crystal; symmetry; case; functional; calculated electronic band gap [eV]; measured
MnRb₂Br₄; Fmmm; uniaxial [001] strain of -2%; hybrid DFT (HSE06); 4.47; -
Sc2ZrCo3; P4/mmm; -; HSEsol; 0.00; -
ZnSrO₂; R3̄m; biaxially strained by +2% in the (101̄0) plane, cell otherwise fixed; DFT (r2SCAN); 2.62; ZnSrO2 (Pnma): band gap 3.95 eV (nanostructure, optical absorption edge)
C₅H₆N₄O; P2₁; -; DFT (LDA); 2.13; -